When PbC (space group R-3m) is calculated with AM05, the near-Fermi-level density of states (DOS, window half-width ≈ 0.2 eV) is 0.339 states/eV per atom and the mean Fermi velocity ⟨vF⟩ is 7.854 10⁵ m/s.
When HfZr2NbO8 (space group P-4m2) is calculated with r²SCAN (remark: doubtful), the near-Fermi-level density of states (DOS, window half-width ≈ 0.4 eV) is 0.251 states/eV per atom.
When Y2ScAlO6 (space group P-6m2) is calculated with GGA-PBE, the average volume per atom is 12.9 A^3/atom.
We ran PBE+U on MgGdSn (space group Pnma) and found that its E_f is -0.56 eV/atom.
When WMo3O8 (space group P-6m2) (ε_[1-100] = -1%, uniaxial) is calculated with rev-vdW-DF2, the mean lateral strain ε_lat is 0.267 %.
When C40 TaSi2 (space group P6222) is calculated with GGA-PBE, the near-Fermi-level density of states (DOS, window half-width ≈ 0.2 eV) is 0.364 states/eV per atom.
We ran PET-MAD-S 1.6 (machine-learned potential) on BaAlS2F (space group P4/mmm) and found that its softest optical mode frequency at q = 0 (negative if unstable) is -128.3 1/cm.
When Pb2HfNbO6 (space group P4/mmm) ((100) plane strained biaxially by +1.5%) is calculated with GGA-PBE (remark: doubtful), the near-Fermi-level density of states (DOS, window half-width ≈ 0.2 eV) is 0.365 states/eV per atom.
When Mo (space group P63/mmc) is calculated with WC (remark: doubtful: it includes the strain energy of another functional's geometry), the E − E_bcc is 442.7 meV atom⁻¹.
When Y3InS3Se3 (space group R3m) is calculated with DFT-LDA, the conduction-band effective mass is 0.50 mₑ.
When NiHg4 (space group Im-3m) (at p = 6 GPa) is calculated with rev-vdW-DF2 (remark: without LO-TO splitting), the highest-frequency Γ mode without LO–TO splitting is 249 1/cm.
We ran GGA-PBEsol on Pb2HfTiO6 (space group Pmm2) and found that its average volume per atom is 13.4 A^3/atom.
We ran PET-MAD-S 1.6 (machine-learned potential) on Cr3B4 (space group Immm) (+3% biaxial strain in the (100) plane) and found that its average volume per atom is 8.2 A^3/atom. In the lab, unstrained Cr3B4 (Immm) shows a volume of 8.20 Å³/atom (diffraction).
When Co5Pd (space group P-3m1) is calculated with EAM (force field), the average volume per atom is 11.9 A^3/atom.
When BaSrHfPbO6 (space group Pmm2) is calculated with vdW-DF2 (remark: doubtful), the orientationally averaged effective hole mass (harmonic average) is 1.500 mₑ.
When IrPt3Si4 (space group Pm) (ε_[001] = -1%, uniaxial) is calculated with GGA-PBE, the average volume per atom is 15.0 A^3/atom.
When Rb2CdFeF6 (space group P4/mmm) is calculated with r²SCAN, the net magnetic moment μ is 0.00 μB per atom.
We ran GGA-PBE on high quartz (SiO2) ((0001) plane strained biaxially by +1%) and found that its cell parameter a is 5.158 Å, its unit-cell edge length c is 5.521 Å, its density is 2.353 g/cm3, its mean distance to the closest neighbouring atom is 1.626 Å, its d_min(O–first shell) is 1.626 Å and its first-shell O bond distance (max.) is 1.626 Å. Measurements on unstrained SiO2 (high quartz (hexagonal), P6222) find a = 5.01, c = 5.47 Å (high-temperature form). Measurements on unstrained SiO2 (high quartz (hexagonal, called α in source), P6222) find a density of 2.533 g/cm³ (high-temperature form).
We ran DFT-LDA on SnPtTe4 (space group P-3m1) and found that its E_f is -0.23 eV/atom.
We ran rVV10 on PbSe (space group I4/mmm) and found that its bulk modulus B0 is 49 GPa. Measurements on PbSe (cubic, Fm-3m) find a bulk modulus of 54 GPa (from single-crystal elastic constants).
We ran GGA-PBEsol on ZnN2H4Te (space group P21) and found that its cell parameter a is 4.129 Å, its b lattice parameter is 6.836 Å, its unit-cell edge length c is 7.378 Å, its density is 3.642 g/cm3, its mean distance to the closest neighbouring atom is 1.361 Å and its cell angle beta (conventional cell) is 99.81 degrees. In the lab, it shows a = 4.222, b = 6.906, c = 7.303 Å (powder, X-ray diffraction, on the paper's own axes).
When Hf4ZrCN4 (space group R3m) is calculated with GGA-PBEsol, the near-Fermi-level density of states (DOS, window half-width ≈ 0.2 eV) is 0.312 states/eV per atom.
We ran HSE on LiSbSe2 (space group P3m1) and found that its theoretical direct band gap is 0.645 eV.
When HfNbN2 (space group P4/mmm) is calculated with LAK (remark: doubtful: it includes the strain energy of another functional's geometry), the E_f is -1.41 eV/atom.
We ran r²SCAN on rutile WO2 and found that its near-Fermi-level density of states (DOS, window half-width ≈ 0.2 eV) is 0.270 states/eV per atom.
When Pb2GeSn (space group P3m1) is calculated with PET-MAD-S 1.6 (machine-learned potential), the softest optical mode frequency at q = 0 (negative if unstable) is 25.19 1/cm.
We ran GGA-PBEsol on Sr6SiN2S (space group P4/mmm) and found that its bulk modulus B0 is 49 GPa.
When TbCdAs (space group P-6m2) is calculated with MACE-MPA-0 (machine-learned potential) (remark: without LO-TO splitting), the highest-frequency Γ mode without LO–TO splitting is 190 1/cm.
When Hf2TiVO8 (space group Cm) (-2.25% uniaxial strain along [001]) is calculated with mBJ, the theoretical E_gap is 2.55 eV.
When CoCuAl2 (space group P4/mmm) is calculated with SevenNet-l3i5 (machine-learned potential) (remark: doubtful: it relaxed to a cell whose proportions differ from the given one's by over 8%), the average volume per atom is 12.8 A^3/atom.
When In2TeSe (space group Cm) is calculated with r2SCANh, the theoretical direct band gap is 1.316 eV.
When Hf2Ge (space group I4/mcm) is calculated with GGA-PBE, the cell parameter a is 6.632 Å, the unit-cell edge length c is 5.326 Å, the density is 12.18 g/cm3, the mean distance to the closest neighbouring atom is 2.780 Å, the d_min(Hf–first shell) is 2.838 Å and the first-shell Hf bond distance (max.) is 3.545 Å. Experiment gives it a = 6.574, c = 5.361 Å (CuAl2 type).